Task: estimate the PBE+D3(BJ) result for Cd replacing In (Cd_In) in InGa3Te4 (space group P3m1) (1/4 substitution).
Answer: lattice constant a 4.128 Å, lattice constant c 16.69 Å, mean distance from the doped site to its 4 nearest neighbours 2.741 Å and change in volume per atom -1.037 %

Task: estimate the PBEsol result for CrSi (space group P213).
Answer: lattice constant a 4.548 Å
In experiments on it, a = 4.629 Å (B20 (FeSi type), X-ray diffraction).

Task: estimate the PBE result for Si at a substitutional site (Si_Ge) in diamond-cubic germanium (space group Fd-3m) (1/54 substitution).
Answer: lattice constant a 5.762 Å, mean distance from the doped site to its 4 nearest neighbours 2.454 Å and change in volume per atom -0.328 %

Task: estimate the PBE result for Si2CGe (space group P63mc).
Answer: lattice constant a 3.455 Å and lattice constant c 11.92 Å

Task: estimate the PBEsol result for Mo replacing W (Mo_W) in Li2ZrWO6 (space group R3) (1/4 substitution).
Answer: lattice constant a 5.164 Å, lattice constant c 13.86 Å, mean distance from the doped site to its 6 nearest neighbours 1.924 Å and change in volume per atom -0.105 %

Task: estimate the PBE result for LuTaO4 (space group P2/c).
Answer: lattice constant a 5.006 Å, lattice constant b 5.754 Å and lattice constant c 5.249 Å
Measurements on it find a = 5.237, b = 5.424, c = 5.058 Å (M'-type fergusonite, P2/a, ceramic, P2/a setting, powder XRD, on the paper's own axes).

Task: estimate the PBE result for Fe replacing Ru (Fe_Ru) (next to 5 Pd, 3 Re and 4 Ru) in Re2Ru3Pd3 (space group P-1) (1/12 substitution).
Answer: lattice constant a 2.731 Å, lattice constant b 4.768 Å, lattice constant c 9.064 Å, mean distance from the doped site to its 12 nearest neighbours 2.724 Å and change in volume per atom -0.377 %

Task: estimate the PBE+D3(BJ) result for 14H-CdI2 (space group P3m1).
Answer: lattice constant a 4.245 Å, lattice constant c 47.66 Å, density 5.724 g/cm³, mean distance to the nearest neighbour 3.001 Å and mean spacing of the layers 6.808 Å
Measurements on CdI2 (P3m1) find a = 4.24, c = 54.68 Å (diffraction). Measurements on CdI2 (α) find a density of 5.67 g/cm³.